Computed values

Within PET-OMAD-S (machine-learned potential), ordered W₀.₇₅Mo₀.₂₅ (P2/m, #10) is found to have a ΔE_f of 0.00 eV per atom.
Mo₂W (Fmmm, #69) (biaxially strained by +2% in the (100) plane) was studied in GGA-PBE, where its unit cell dimension a equals 3.127 Å, its cell length b equals 4.571 Å, its c equals 13.73 Å, its mass density equals 12.71 g/cc, its mean nearest-neighbour (NN) spacing equals 2.768 Å and its minimum first-shell distance around Mo equals 2.768 Å.
NbO₈Ti₂V (Immm, #71) (biaxially strained by -1.6% in the (010) plane) was studied in GGA-PBEsol, where its net magnetization equals 0.17 Bohr magnetons per atom.
Within rev-vdW-DF2, O₆SnSr₂Ti (P4/m, #83) (biaxially strained by -1.5% in the (110) plane) is found to have an average electron effective mass of 0.44 m_0.
Within TASK, As₂MgSi (Pna2₁, #33) is found to have a calculated E_g of 2.36 eV. Measurements on As2MgSi (I-42d) find a band gap of 1.83 eV.
GaIn₂P₃ (Cc, #9) was studied in HSE06@PBE, where its calculated E_g equals 1.48 eV.
Within r2SCAN meta-GGA, fcc H₂Sc (biaxially strained by +3% in the (001) plane) (remark: without LO-TO splitting) is found to have a top zone-centre optical mode of 1206 cm^-1.
Ga₅In₅La₂Ni (I4̄m2, #119) was studied in SevenNet-0 (machine-learned potential), where its ΔE_f equals -0.32 eV per atom.